* Ga5AsSb4 (Cm): SOGGA formation energy from the elements -0.1 eV atom⁻¹
* Hf1 Se5 Sn2 Te1 (Cm, monoclinic): rVV10 (remark: without LO-TO splitting) ω_max(Γ) 204 cm-1
* TaNbAsSb (Imm2): optPBE-vdW volume 20 Å³/atom
* V1 W1 Zr1 (P4/nmm, tetragonal): MACE-MPA-0 (machine-learned potential) softest optical mode frequency at q = 0 (negative if unstable) 52.06 cm-1
* In5As2Sb3 (I-4m2): r²SCAN-L (remark: doubtful: it includes the strain energy of another functional's geometry) formation energy from the elements -0.3 eV atom⁻¹
* L12 TiIr₃ (Pm-3m, cubic), ε_biax = +2% in the (111) plane: HSE volume 15 Å³/atom [lab value: unstrained TiIr3 (Pm-3m): volume 14.36 Å³/atom (diffraction)]
* In2 Ni3 Sn1 (P6/mmm, hexagonal): r²SCAN average DOS within approximately ±0.2 eV of the Fermi level 0.538 states/eV per atom, free-carrier plasma energy averaged over all directions 5.084 eV, intraband plasma energy for polarisation parallel to the basal plane 3.689 eV, Drude ħω_p (c-axis component) 7.093 eV, ρ × λ (directional average) 11.88 10⁻¹⁶ Ω m², basal-plane resistivity scaling figure of merit (ρ0λ) 17.37 10⁻¹⁶ Ω m²
* LaTaO4 (Cmc21): LDA computed band gap 3.3 eV
* L21 Cu₂ZnAl (Fm-3m, cubic): vdW-DF-cx volume 13 Å³/atom
* Ag5 Hf1 (P4/mmm, tetragonal), ε_biax = -1% in the (001) plane: MACE-MPA-0 (machine-learned potential) ΔE vs. the undeformed cell 0.268 meV/atom, mean in-plane stress (negative in compression) -0.257 GPa
* Sb2 Se5 Sn1 (P1, triclinic), ε_biax = -1.6% in the (001) plane: GW (G0W0 from HSE06) computed band gap 2.5 eV
* Ge1 In2 La3 (P-3m1, trigonal): optPBE-vdW volume 30 Å³/atom
* Ti2SiN (P63/mmc): r²SCAN bulk resistivity at room temperature 13 uOhm cm
* Al1 Pd1 Ti1 Zn1 (F-43m, cubic): HSE03+SOC average DOS within approximately ±0.2 eV of the Fermi level 0.399 states/eV per atom, Fermi-surface average of vF 5.006 10⁵ m/s
* C1 Ge1 Si1 (Imm2, orthorhombic): HSE (remark: doubtful) computed band gap 0.3 eV
* As3 Cs2 K2 Mg4 Sb1 (I4mm, tetragonal), ε_biax = +0.75% in the (001) plane: mBEEF ΔE vs. the undeformed cell 0.557 meV/atom, mean in-plane stress (negative in compression) 0.401 GPa